Simulation summary

La4Ag3Zn (P4/mmm, no. 123), 8 GPa; PET-OMat-S (machine-learned potential) (remark: without LO-TO splitting); highest-frequency Γ mode without LO–TO splitting 146 cm⁻¹
ferroelectric orthorhombic hafnia; r2SCAN meta-GGA (remark: without LO-TO splitting); highest-frequency Γ mode without LO–TO splitting 742 cm⁻¹; vs measured: HfO2 (P21/c): highest zone-centre phonon 773 cm⁻¹ (Raman scattering)